Calculated properties

Experimentally, InN (F-43m) has a highest zone-centre phonon of 457 cm⁻¹ (film, Raman scattering). PBE predicts that wurtzite InN [P63mc] (remark: without LO-TO splitting) has a maximum zone-center phonon frequency (no LO-TO splitting) of 544 cm-1.
PET-MAD-S 1.6 (machine-learned potential) predicts that PbMgSeTe [R3m, rhombohedral] has a formation energy of -0.87 eV atom⁻¹.
PBE+D3 gives a sheet of gallium monosulfide (GaS) a calculated energy gap of 2.30 eV.
LDA predicts that a sheet of In$_{4}$Te$_{2}$SeS (+0.75% uniaxial strain along the shortest lattice vector) (remark: doubtful) has a conduction band minimum below the vacuum level of 4.68 eV.
PBE gives In$_{2}$GaAlO$_{6}$ [Cm, monoclinic] ((001) biaxial strain, ε = +2%) a lattice parameter along the a axis of 12.88 angstrom, a lattice constant b of 3.303 angstrom, a unit-cell parameter c of 6.009 angstrom, a ρ$_{calc}$ of 5.571 g/cm3, a ⟨d$_{NN}$⟩ of 1.935 angstrom and a shortest bond length from Ga to its first coordination sphere of 1.933 angstrom.
GLLB-SC gives Ca$_{2}$PbSnO$_{6}$ [I4/m, tetragonal] (at 6 gigapascals) (remark: doubtful) a hole effective mass m$_{h}$* harmonically averaged over directions of 1.302 m₀.
PBEsol gives MoIn$_{4}$ [Immm, orthorhombic] a density of states N(E) averaged over approximately E$_{F}$ ± 0.2 eV of 0.602 states/eV per atom, a spin polarization near the Fermi level of -2.45 % and a largest local magnetic moment (spin contribution) of 1.001 μB.
PET-OMat-S (machine-learned potential) predicts that TiNbCo$_{4}$Al$_{2}$ [R$\bar{3}$m, rhombohedral] has a formation energy of -0.52 eV atom⁻¹.
PET-MAD-S 1.6 (machine-learned potential) predicts that AuSbS$_{2}$ [C2/m, monoclinic] has a V/N of 21.5 Å3/atom.
Experimentally, NbC (Fm-3m) at ambient pressure has a volume of 11.16 Å³/atom (diffraction). MEAM (force field) predicts that rock salt columbium carbide (at 1.5 gigapascals) has a V/N of 11.8 Å3/atom.
PBEsol predicts that KCu$_{2}$TaSe$_{4}$ [Ama2, orthorhombic] ((010) biaxial strain, ε = +2%) (remark: doubtful) has a mean biaxial stress (tension positive) of 1.023 GPa.
r²SCAN predicts that Hf$_{2}$Si$_{3}$C$_{3}$Sn$_{2}$ [R3m, rhombohedral] has a V/N of 16.4 Å3/atom.
PBE+U predicts that Ba$_{3}$MgMnO$_{6}$ [R$\bar{3}$c, rhombohedral] has a lattice parameter along the a axis of 10.22 angstrom and a unit-cell parameter c of 11.13 angstrom.
PBE predicts that rubidium hydroxide (RbOH) [Cmcm, orthorhombic] ((001) biaxial strain, ε = +1%) has a V/N of 18.8 Å3/atom.
PBE gives Y$_{3}$LuO$_{6}$ [R3, rhombohedral] a calculated energy gap of 4.45 eV.
PBEsol predicts that InBAs$_{2}$ [R3m, rhombohedral] has a formation energy of 0.27 eV atom⁻¹.